Si2CGe in P1, #1, arsenic-for-germanium substitution (As_Ge) (site 3 of 3), substitution level 1/6
functional: PET-OMat-S (machine-learned potential)
substitution energy: 0.0 eV

SnGe3Si8 in C2
functional: GLLB-SC
effective mass of electrons: 0.28 m₀

zinc-blende InP in F-43m, (110) surface, 12.6 Å film
functional: DFT-PBEsol
calculated minimum direct energy gap: 0.959 eV
experiment: bulk InP (zincblende, F-43m): band gap 1.34 eV (300 K, direct)

cubic perovskite CsCdF3 in Pm-3m, #221, silver-for-cadmium substitution (Ag_Cd), substitution level 1/7
functional: DFT-PBEsol
unit-cell edge length a: 4.458 Å
mean dopant–neighbour distance over the 6 closest atoms: 2.240 Å
relative change in volume per atom: -0.302 %

(010) ordered Hf0.5Ti0.5Si2 surface in Amm2, #38, 3.6 Å slab
functional: DFT-PBEsol
vacuum work function: 4.5 eV

(001) CrB-type NiB surface, 6.0 Å slab
functional: DFT (LDA)
vacuum work function: 5.5 eV

BeNi in R-3m, #166
functional: DFT-PBE
volume: 9 Å3/atom

orthorhombic GeSe, nanosheet, layer count 4
functional: DFT (LDA)
VBM depth below vacuum: 4.8 eV
experiment: GeSe (orthorhombic layered, Pnma): ionisation energy 5.48 eV (XPS)

shandite (Ni3Pb2S2)
functional: DFT-r2SCAN
calculated energy gap: 0.0 eV

CoNi3Si8 in Pm-3m, #221, bismuth-for-silicon substitution (Bi_Si), substitution level 1/16
functional: rSCAN
remark: doubtful: it includes the strain energy of another functional's geometry
substitution energy: 3.5 eV

2H-WTe2
functional: SCAN
effective mass of electrons: 0.41 m₀

MgZn2O3 in C2/m, (100) surface, 4.5 Å film
functional: PBE+D3(BJ)
remark: doubtful: it includes the strain energy of another functional's geometry
surface energy: 2.3 J/m²